IrIn2 [P4/mmm, #123] was studied in HSE06, where its computed bandgap equals 0.00 eV.
NbZnPt2 [P4/mmm] was studied in MS-B86bl, where its E_f equals -0.41 eV per atom.
RbBrF6 [R-3m, #166] was studied in r2SCAN, where its E_f equals -1.60 eV per atom.
Ag2CdPbS4 [I-42m, #121] was studied in PET-MAD-S 1.6+D3(BJ) (machine-learned potential) (remark: without LO-TO splitting), where its highest-frequency Γ mode without LO–TO splitting equals 289 cm^-1.
Within TM, gamma-Ge3N4 (at 2.5 GPa) is found to have a volume of 9.9 Å^3/atom.
Measurements on MnTe (P63/mmc) find a band gap of 1.3 eV (approximate). MnTe [Cmc2_1, #36] was studied in PBEsol, where its computed bandgap equals 1.15 eV.
Within r2SCAN+SOC, Ba5SrZn2 [I4/mmm] is found to have a volume of 48.2 Å^3/atom.
Within HSE06, V2Ir3Sn [P4/mmm] is found to have a volume of 14.5 Å^3/atom.
Experiment gives unstrained SiC (4H, P63mc) a band gap of 3.2 eV (300 K). Within HSE06, SiC [P4_2/mnm, #136] (+1.6% biaxial strain in the (001) plane) is found to have a computed bandgap of 3.04 eV.
TiNb3C2P2 [P3m1, #156] was studied in PBEsol, where its volume equals 13.0 Å^3/atom.
Within HISS+SOC, BaHBrCl [Pm, #6] is found to have a lowest ω_opt(Γ) (< 0 if imaginary) of 47.32 cm^-1.
InAl4P5 [R3m] (+0.5% biaxial strain in the (0001) plane) was studied in r2SCAN, where its lowest ω_opt(Γ) (< 0 if imaginary) equals 55.61 cm^-1, its orientation-averaged phonon thermal conductivity at 300 K equals 39.10 W/m-K, its lattice thermal conductivity perpendicular to the c axis at 300 K equals 51.13 W/m-K and its isotopically pure lattice thermal conductivity κ_pure at 300 K, averaged over x, y and z equals 39.15 W/m-K.
Cd2SnO4 [C2/m, #12] was studied in SevenNet-l3i5+D3(BJ) (machine-learned potential), where its compression modulus equals 97 GPa.
Sr3ZnO [Pm-3m, #221] was studied in rMS-RPBEl, where its volume equals 28.9 Å^3/atom.
Within PET-OMAD-S (machine-learned potential), Mg2CuGaSe4 [I-42m, #121] is found to have a compression modulus of 55 GPa.
Within PBEsol, SrNi2Si2 [I4/mmm] is found to have a mean density of states in a window of roughly ±0.4 eV centred on EF of 0.621 states/eV per atom.
CsNaTeBr4Cl2 [C2, #5] was studied in HLE16, where its direction-averaged optical dielectric constant equals 2.561 and its orientationally averaged refractive index in the long-wavelength limit equals 1.600.
Within r2SCAN, ScGa5N6 [P-4m2, #115] is found to have a harmonic average of the effective mass of holes over crystal directions of 0.684 m_0.
TiNbGa2As2 [P4mm, #99] was studied in r2SCAN, where its lowest ω_opt(Γ) (< 0 if imaginary) equals 85.80 cm^-1.
Within r2SCAN+D3(BJ)-ATM+SOC, SrPd7 [Fm-3m, #225] (on the lattice of CaPd7) is found to have a mean density of states in a window of roughly ±0.2 eV centred on EF of 1.233 states/eV per atom.
As measured, BaMn2Ge2 (I4/mmm) has an ordered moment of 3.6 μB (for Mn, 2 K, neutron diffraction). BaMn2Ge2 [I4/mmm, #139] was studied in PBEsol+SOC, where its mean density of states in a window of roughly ±0.4 eV centred on EF equals 0.653 states/eV per atom, its max. atomic spin moment ms equals 2.280 μ_B and its largest single-atom μ_orb (magnitude) equals 0.028 μ_B.
Measurements on Cu2GeS3 (Cc) find a Debye temperature of 254 K (300 K). Cu2GeS3 [Imm2, #44] was studied in r2SCAN, where its θD from elastic constants equals 355.4 K.
Within r2SCAN, ordered LiVSe0.5S2.5 [P1, #1] is found to have a computed bandgap of 0.98 eV.
CdZn4S3Te2 [R3m] was studied in PBEsol, where its electron band mass equals 0.11 m_0.